tetragonal Ca3F2Br4 (space group No. 139) was studied in DFT (PBE), where its density equals 2.545 g/cm³, its mean distance to the nearest neighbour equals 2.519 Å, its lattice constant a equals 8.504 Å, its lattice constant c equals 8.622 Å and its mean distance from the Ca site to its first shell of neighbours equals 2.483 Å. Ag2Zr2CrF14 (space group C2) was studied in PBE+U, where its volume equals 15.6 Å³ per atom. Within DFT (PBE), orthorhombic Ru3Mo2NiCu2 (space group No. 21) is found to have a theoretical band gap of 0.00 eV. C15 TaCo2 was studied in LDA (VWN), where its magnetic moment equals 0.00 μB per atom. TaNbC2 (space group P-6) (-1% biaxial strain in the (10-10) plane) was studied in DFT (PBEsol), where its volume equals 11.9 Å³ per atom. monoclinic Ge3SiO8 (space group No. 9) was studied in HSE03 (remark: doubtful: it includes the strain energy of another functional's geometry), where its energy relative to the P2/m order equals -2.446 meV/atom. monoclinic ZrTiN2O (space group No. 9) (-2% biaxial strain in the (001) plane) was studied in HSE06+D3(BJ)-ATM, where its theoretical smallest direct gap equals 3.061 eV. Within DFT (PBEsol), monoclinic PtPd2Cd (space group No. 12) (+0.75% biaxial strain in the (100) plane) is found to have a density of states within about 0.2 eV of the Fermi level of 0.870 states/eV per atom, a mean Fermi velocity of 3.241 10⁵ m/s and a mean in-plane stress, positive in tension of 2.070 GPa. Mg2CdZn3O6 (space group P3m1) (+2.4% biaxial strain in the (11-20) plane) was studied in DFT (PBEsol), where its lattice constant a equals 3.092 Å, its lattice constant c equals 15.39 Å, its density equals 6.032 g/cm³, its mean distance to the nearest neighbour equals 2.146 Å, its shortest distance from Mg to its first shell of neighbours equals 2.114 Å and its longest distance from Mg to its first shell of neighbours equals 2.169 Å. Y (space group Fm-3m) (at 6 GPa) was studied in PET-MAD-S 1.6 (machine-learned potential), where its enthalpy relative to the hcp structure equals 32.87 meV/atom. Within DFT-LDA, monoclinic AlGaAs2 (space group No. 8) is found to have a volume of 22.3 Å³ per atom. Within DFT-LDA, trigonal Ga2CS (space group No. 156) (+1.2% biaxial strain in the (10-10) plane) is found to have a theoretical band gap of 1.02 eV. Within LAK, BaMgSe2 (space group R-3m) (remark: doubtful: it includes the strain energy of another functional's geometry) is found to have a formation energy of -1.67 eV per atom. Lu6AuCd (space group Pm-3) was studied in DFT (PBE), where its formation energy equals -0.13 eV per atom. monoclinic BAl2AsSb2 (space group No. 8) was studied in HSE06@PBE, where its theoretical smallest direct gap equals 1.456 eV. La3ScO6 (space group R3) (-0.8% biaxial strain in the (0001) plane) was studied in DFT (PBEsol), where its strain normal to the (0001) plane equals 0.658 %. Within PET-MAD-S 1.6 (machine-learned potential), marcasite-type RuTe2 (space group Pnnm) (+3.6% uniaxial strain along [100]) (remark: without LO-TO splitting) is found to have a highest zone-center phonon of 216 cm⁻¹. When unstrained RuTe2 (Pa-3) is measured, the highest zone-centre phonon is 247 cm⁻¹ (single crystal, 80 K, far-infrared reflectance peak). Within DFT-LDA, hexagonal calcium digermanide (space group No. 191) is found to have a theoretical band gap of 0.00 eV. trigonal InGa2N3 (space group No. 156) was studied in r2SCAN meta-GGA, where its volume equals 12.7 Å³ per atom. CdMnTi2O6 (space group R3) (+1.5% biaxial strain in the (0001) plane, other dimensions held) was studied in DFT (PBE), where its mean distance to the nearest neighbour equals 1.958 Å, its shortest distance from Mn to its first shell of neighbours equals 2.129 Å and its longest distance from Mn to its first shell of neighbours equals 2.328 Å. Within GFN1-xTB (tight binding), trigonal GaB5N5P (space group No. 156) (remark: without LO-TO splitting) is found to have a highest zone-center phonon of 1112 cm⁻¹. Li4MnCo3O8 (space group R-3m) (-3% biaxial strain in the (0001) plane) was studied in DFT (PBE), where its magnetic moment equals 0.12 μB per atom. CdI2-type magnesium dibromide (+1% biaxial strain in the (0001) plane) was studied in DFT-LDA (remark: without LO-TO splitting), where its highest zone-center phonon equals 303 cm⁻¹. monoclinic Pt8GeSi7 (space group No. 6) (-1.5% biaxial strain in the (100) plane) was studied in DFT (PBEsol), where its density of states within about 0.4 eV of the Fermi level equals 0.261 states/eV per atom, its energy relative to the unstrained cell equals 6.481 meV/atom and its mean in-plane stress, positive in tension equals -4.489 GPa.